DFT results

With r2SCAN, we obtain for a neutral Zr-on-Mg antisite in MgZrGa2 (P4/mmm) (32-atom cell, from the pure elements) a ΔEf of 0.21 eV. Calculations on rock-salt TmAs with HSE06 yield a DOS within ~0.2 eV of EF of 1.387 states/eV per atom, a spin polarization ratio near the Fermi energy of -73.69 % and a largest atomic spin magnetic moment of 1.484 μ_B. With PBEsol+SOC, we obtain for Re incorporated on the Zn sublattice (site 1 of 3) in 6H-ZnS (on 1 of 18 sublattice sites) a M_tot per cell of 1.012 μ_B, a largest atomic spin magnetic moment of 0.551 μ_B and a maximum absolute site-resolved orbital moment m_orb of 0.073 μ_B. Calculations on a neutral Ta vacancy in TaC (I4/mmm) (-1.6% biaxial (001) strain, 32-atom supercell, C-rich conditions) with r2SCAN+rVV10 (remark: doubtful: it includes the strain energy of another functional's geometry) yield a ΔEf of 2.30 eV. Calculations on Ba4Ru4As3P (I4mm) with PBEsol yield a theoretical Eg of 0.00 eV. Calculations on Co incorporated on the Ag sublattice in NaAgO (Cmme) (on 1 of 8 sublattice sites) with B3LYP yield a theoretical largest energy gap near the Fermi level of 2.065 eV, a theoretical E_LUMO − E_HOMO of 2.065 eV, a M_tot per cell of 2 μ_B and a largest atomic spin magnetic moment of 1.876 μ_B. Calculations on Al incorporated on the W sublattice in 2H-WSe2 (on 1 of 8 sublattice sites) with rVV10 yield a theoretical largest energy gap near the Fermi level of 0.636 eV and a theoretical E_LUMO − E_HOMO of 0.000 eV. In experiments on undoped WSe2 (2H, P63/mmc), the band gap is 1.2 eV (bulk, indirect). Calculations on FeB (P-6m2) with HSE06 yield an atomic volume of 7.8 Å³ per atom. Measurements on FeB (Pnma) find a volume of 8.23 Å³/atom (300 K, diffraction). Calculations on Pt substituting for Fe in rhombohedral BiFeO3 (R3c) (1 in 8) with PBEsol yield a M_tot per cell of 4 μ_B and a largest atomic spin magnetic moment of 3.532 μ_B. Calculations on O substituting for S (site 1 of 4) in Hf4S4Se3Te (P3m1) (1 in 12) with HSE06+D3(BJ) yield a ΔE_sub of -1.81 eV. With r2SCAN, we obtain for the (1 0 0) surface of CoAu8 (I4/mmm) (4.3 Å thick film) (remark: not the ground state) an avg. NN distance rNN of 2.787 Å, a height difference between the highest and lowest nuclei in the film of 2.842 Å and a minimum interatomic distance of 2.735 Å. Calculations on a thin (11-20)-oriented layer of LiBr (ca. 8 Å thick) with PBEsol yield an IP of 7.21 eV. With PET-OMat-S (machine-learned potential), we obtain for Ag4ZnIn2 (C2/m) a formation enthalpy of -0.01 eV per atom. Calculations on N incorporated on the O sublattice (site 5 of 7) in BaH2SiP4O14 (P-1) (N doping level: 7.14%) with PBEsol+SOC yield a M_tot per cell of 1 μ_B, a largest atomic spin magnetic moment of 0.550 μ_B and a maximum absolute site-resolved orbital moment m_orb of 0.000 μ_B. Calculations on the (100) surface of La3B2N4 (Immm) (3.6 Å film) with r2SCAN yield a surface energy of 1.03 J/m². With PBEsol, we obtain for Mg2Pt9Sb (P4/mmm) a DOS within ~0.4 eV of EF of 0.605 states/eV per atom. Calculations on a neutral S vacancy (site 5 of 6) in Sn4S6SeTe (P3m1) (36-atom cell) with HSE06+D3(BJ) yield a DOS within ~0.4 eV of EF of 0.114 states/eV per atom. With r2SCAN, we obtain for Al5P4Sb (Cm) a formation enthalpy of -0.61 eV per atom. With optPBE-vdW, we obtain for Nb substituting for Al in AgAlO2 (P63/mmc) (1 in 8) a ΔE_sub of 3.10 eV. Calculations on Cu incorporated on the Ag sublattice (site 2 of 4) in AgAl (Fmm2) (on 1 of 12 sublattice sites) with r2SCAN yield a DOS within ~0.4 eV of EF of 0.342 states/eV per atom. With LDA, we obtain for the (1 0 0) surface of Mg3Ge2 (P43212) (8.0 Å thick film) a DOS within ~0.2 eV of EF of 0.245 states/eV per atom. Calculations on a two-dimensional structure of LiH2N (C2/c) (3 ML) with rVV10 yield a me* of 0.55 m_0. With PBEsol, we obtain for As incorporated on the O sublattice (site 2 of 2) in paramelaconite (Cu4O3) (As doping level: 8.33%) a DOS within ~0.4 eV of EF of 0.381 states/eV per atom, a spin polarization ratio near the Fermi energy of 0.20 %, a M_tot per cell of 1.849 μ_B and a largest atomic spin magnetic moment of 0.311 μ_B. Calculations on a neutral Hf vacancy (next to 1 C and 3 N) in Hf2CN (R3m) (supercell size: 28 atoms) with vdW-DF3-opt1 yield a DOS within ~0.4 eV of EF of 0.240 states/eV per atom.